PBEsol predicts that a substitutional chlorine impurity at the carbon site (site 3 of 3) in Hf6C5 in C2/m (6.67% Cl substitution) has an electronic DOS in a window of about ±0.4 eV centered on the Fermi energy of 0.276 states/eV per atom. revPBE+D3(BJ) gives ilmenite-type magnesium metastannate (0001) in R-3 (18.8 Å thin film) (remark: doubtful: it includes the strain energy of another functional's geometry) a surface energy of 1.58 J/m^2. revPBE predicts that TaNbC2 (11-20) in P-6m2 (5.6 Å thin film) has a vacuum work function of 3.65 eV. r²SCAN gives HfMoAs2 (010) in Imm2 (5.3 Å thin film) a vacuum work function of 4.44 eV. revPBE gives lead(II) sulfide in P63mc a volume of 29.3 Å³/atom. As measured, PbS (Fm-3m) has a volume of 25.98 Å³/atom (200 K, diffraction). PBE+D3(BJ) gives ZrSnS2Se2 in P2/m a minimum optical phonon frequency ω_min at the Γ point (imaginary modes negative) of 32.28 cm-1. PBEsol predicts that the neutral vanadium vacancy (site 2 of 2) in W2V2S5Te3 in Cm (24-atom supercell, referenced to the pure elements) (remark: doubtful: it includes the strain energy of another functional's geometry) has a formation enthalpy of 4.18 eV. LDA predicts that calcium carbide-II (010) (6.1 Å thin film) has an IP of 4.90 eV.